First-principles data

| Crystal | Space group | Case | Method | Remark | Result | measured |
|---|---|---|---|---|---|---|
| orthorhombic ordered In0.5Al0.5S | Ima2, orthorhombic | point defect Ge(Al), 1 in 8 | HSE06 | doubtful | calculated largest spacing between adjacent energy levels near the Fermi level 0.572 eV | - |
| triclinic Pb7S3Se3Te | P1, triclinic | - | PBEsol | - | calculated largest spacing between adjacent energy levels near the Fermi level 0.252 eV; calculated energy of the lowest unoccupied state relative to the highest occupied state 0.252 eV | - |
| HgZn3Te4 | Pm | Bi substituting for Te (site 1 of 4), 1 in 16 | HSE06 | - | calculated largest spacing between adjacent energy levels near the Fermi level 1.231 eV; calculated energy of the lowest unoccupied state relative to the highest occupied state 0.000 eV | - |
| cubic MgO2 | - | - | HISS | - | calculated largest spacing between adjacent energy levels near the Fermi level 7.597 eV; calculated energy of the lowest unoccupied state relative to the highest occupied state 7.597 eV | MgO2 (Pa-3): optical gap = 4.41 eV (nanostructure, UV-Vis absorption) |